pyrochlore Nd2Pt2O7: calculated and measured properties

Volume
- calculated, r²SCAN: 12.88 Å³/atom
- calculated, r2SCAN+rVV10: 12.78 Å³/atom
- calculated, HSE06: 12.71 Å³/atom
- measured: 12.80 Å³/atom (diffraction)

Lattice constant a
- calculated, PBEsol: 10.31 Å
- measured: 10.404 Å (diffraction)